DFT results

rev-vdW-DF2 gives ordered AlSe0.75S0.25 in P3m1, no. 156 (at the lattice parameters of Ga4Se3S) a hole mass (harmonic mean over directions) of 0.407 m_e.
LDA gives a freestanding sheet of ScTeCl (+1.2% in-plane uniaxial strain perpendicular to the shortest lattice vector) an ionization potential of 7.09 eV.
PBEsol predicts that hexagonal Laves phase TaCr2 (at 15 GPa) has a density of states within about 0.4 eV of the Fermi level of 0.921 states/eV per atom.
PBE predicts that B2 LiAg (remark: doubtful) has a mean Fermi velocity of 9.947 10⁵ m/s.
AM05 predicts that Al3As2Sb in I-4m2 has a bulk modulus of 63 GPa.
GLLB-SC gives 8H-zinc sulfide (ε_biax = -1% in the (0001) plane) a mean electron effective mass of 0.21 electron masses. In experiments on unstrained ZnS (F-43m), the electron mass is 0.2 m_e (infrared cyclotron resonance in pulsed fields).
rev-vdW-DF2 predicts that Pt3SSe5 in P3m1, no. 156 has a formation energy of -0.39 eV per atom.
AM05 predicts that wurtzite Si0.5Ge0.5 has a volume of 21.2 Å³ per atom.
PBEsol predicts that delta-niobium nitride (at 9 GPa) has a volume of 10.3 Å³ per atom. Experimentally, NbN (Fm-3m) at ambient pressure has a volume of 10.47 Å³/atom (diffraction).
LDA predicts that nickel disilicide in Fm-3m, no. 225 (-2% axial strain in the [111] direction) (remark: without LO-TO splitting) has a highest zone-center phonon frequency of 361 cm⁻¹.
PET-MAD-S 1.6 (machine-learned potential) predicts that Cs2AgYCl6 in Fm-3m, no. 225 (+4.5% axial strain in the [001] direction) has an energy relative to the unstrained cell of 5.615 meV/atom and a uniaxial stress, positive in tension of 1.240 GPa.
PBE predicts that indium phosphide (ε_biax = +2% in the (001) plane) has a calculated band gap of 0.20 eV. In the lab, unstrained InP (sphalerite, F-43m) shows a band gap of 1.35 eV (at Γ).
r2SCAN predicts that TlTi5S8 in C2/m has a shortest distance from S to its first shell of neighbours of 2.386 Å and a longest distance from S to its first shell of neighbours of 2.528 Å.
HSEsol predicts that WCrO6 in Pm, no. 6 has a calculated smallest direct gap of 3.756 eV.
revTPSS gives ScInN2 in P-3m1 a calculated band gap of 0.75 eV.
SevenNet-l3i5 (machine-learned potential) gives ordered SnGe0.5Si1.5P4 in Pm, no. 6 a lowest optical phonon at the zone centre (negative if imaginary) of -92.29 cm⁻¹.